DFT results

Formula & Symmetry & lab value & Theory & Result \\
\hline
Ta4AlC3 MAX phase & - & a = 3.08, c = 23.7 Å (MAX phase) & HSE & a-axis lattice constant 3.081 Å; unit cell dimension c 24.566 Å \\
LuN & Fm-3m & a = 4.765 Å (rocksalt) & HSE06+D3 & a-axis lattice constant 4.709 Å \\
hexagonal close-packed Tc & - & a = 2.738, c = 4.393 Å (hcp (Mg type), 298 K) & r2SCAN+rVV10 & a-axis lattice constant 2.730 Å; unit cell dimension c 4.371 Å \\
EuIn2As2 & P63/mmc & a = 4.205, c = 17.887 Å (hexagonal) & HSE & a-axis lattice constant 4.240 Å; unit cell dimension c 18.052 Å \\
RbSc(SeO3)2 & #186 & a = 5.593, c = 12.233 Å (298 K, diffraction) & BLYP & a-axis lattice constant 5.725 Å; unit cell dimension c 13.144 Å \\
HoAu2 & #139 & a = 3.675 Å (C11 type) & HSE & a-axis lattice constant 3.703 Å; unit cell dimension c 8.980 Å \\
Ba3Cr2O8 & R-3m & a = 5.757, c = 21.388 Å (diffraction) & r²SCAN & a-axis lattice constant 5.745 Å; unit cell dimension c 21.393 Å \\
Mn3B4 & #71 & a = 2.96, b = 3.032, c = 12.86 Å (diffraction, on the paper's own axes) & GGA-PBEsol & a-axis lattice constant 2.933 Å; cell parameter along the b axis 2.931 Å; unit cell dimension c 12.555 Å \\
rock-salt NbC & #225 & a = 4.469 Å (face-centred cubic) & rVV10 & a-axis lattice constant 4.518 Å \\
Na2Ti3O7 & P21/m & - & LAK & a-axis lattice constant 8.588 Å; cell parameter along the b axis 3.792 Å; unit cell dimension c 9.210 Å; β 102.07 ° \\
PrRu4P12 & Im-3 & a = 8.042 Å (filled skutterudite) & r2SCAN+D4 & a-axis lattice constant 8.056 Å \\
beta-Ba2TiO4 & - & - & BEEF-vdW & a-axis lattice constant 6.237 Å; cell parameter along the b axis 7.766 Å; unit cell dimension c 12.033 Å; β 117.55 ° \\
KAg2SbS4 & I-42m & a = 6.886, c = 8.438 Å (crystal structure determination) & LAK & a-axis lattice constant 6.951 Å; unit cell dimension c 8.882 Å \\
cotunnite-type CaH2 & - & a = 5.945, b = 3.592, c = 6.805 Å (powder X-ray diffraction, on the paper's own axes) & revPBE & a-axis lattice constant 5.974 Å; cell parameter along the b axis 3.612 Å; unit cell dimension c 6.832 Å \\
sillenite-type Bi12TiO20 & - & a = 10.202 Å (γ-Bi2O3-like (bcc), oxygen content 40-δ, powder X-ray diffraction) & optB88-vdW & a-axis lattice constant 10.247 Å \\
C14 ScOs2 & - & a = 5.188, c = 8.505 Å (MgZn2 type (C14)) & r²SCAN & a-axis lattice constant 5.185 Å; unit cell dimension c 8.512 Å \\